Computed values

Bi4InTe7 [P-3m1, #164], neutral missing Bi atom (site 1 of 2), pure-element reservoirs, 36-atom supercell
functional: r2SCAN+D3(BJ)
formation energy E_f: 0.78 eV

(10-10) La3MgZn4 surface [R-3m, #166], 5.8 Å slab
functional: DFT-r2SCAN
γ_surf: 0.94 J/m²

(001) CuSn2Sr surface [Cmcm, #63], 6.8 Å slab
functional: HSEsol
remark: doubtful: it includes the strain energy of another functional's geometry
γ_surf: 0.87 J/m²

Sc3CoIn3Ge2 [P-62m], (10-10) surface, 12.1 Å film
functional: DFT (LDA)
WF: 3.87 eV

(100) AuNi2Zn surface [Pmmn, #59], 6.4 Å slab
functional: DFT-PBEsol
WF: 5.07 eV

Mg2C3 (dimagnesium tricarbide) [C2/m, #12], Au substituting for Mg, 1 out of 16
functional: DFT-HSE06
remark: doubtful: it includes the strain energy of another functional's geometry
energy of substitution: 3.57 eV

CaS8SrY4 [R3m, #160], neutral Sr antisite on the Y site (6-fold site), calculated in a cell of 28 atoms
functional: DFT-PBEsol
net magnetic moment of the simulation cell (spin only): 0.933 Bohr magnetons
highest spin moment of any atom: 0.128 Bohr magnetons

GaAlP2 [C2], Mg substituting for Al (site 2 of 4), 1 in 8
functional: DFT-r2SCAN
lattice parameter a: 7.727 Å
length of lattice vector b: 22.07 Å
unit-cell parameter c: 5.470 Å
avg. dopant–NN distance (4 neighbors): 2.490 Å
volumetric strain based on volume per atom: 1.018 %

AlOCl (aluminum chloride oxide) [Pca2_1, #29]
functional: DFT (LDA)
directional harmonic mean hole mass ⟨1/mh*⟩⁻¹: 1.603 mₑ

Pb2CdSeTe2 [Imm2], (100) surface, 8.7 Å film
functional: DFT-r2SCAN
conduction band minimum below the vacuum level: 4.10 eV

AsRh6Sn3Sr [P-6m2, #187]
functional: PBEsol+DMFT
highest long-lived on-site d-electron moment in the paramagnetic (PM) phase: 0.060 Bohr magnetons
maximum equal-time d-shell moment: 1.166 Bohr magnetons

Cs2Ni3S4 [P63/mmc], Se substituting for S (site 1 of 2), 1 in 16
functional: DD-r2SCANH
theoretical largest energy gap near the Fermi level: 2.482 eV
theoretical energy separation between the highest filled and lowest empty states: 2.482 eV

HfCrFeAl [F-43m], Zn substituting for Fe, 1 in 8
functional: SevenNet-0+D3(BJ) (machine-learned potential)
energy of substitution: 0.58 eV

SSeW [Pnnm, #58], two-dimensional crystal, N = 3 layers
functional: rev-vdW-DF2
theoretical smallest direct gap: 1.425 eV
experimental value: SSeW (alloy, P63/mmc): optical gap 1.77 eV (1 layer, micro-photoluminescence peak)

TiRuAl5 [P4/mmm], Nb substituting for Ti, 1 in 4
functional: DFT-PBEsol
energy of substitution: 0.33 eV

Mg2N3Ta [C2/m, #12]
functional: DFT-PBEsol
theoretical smallest direct gap: 1.474 eV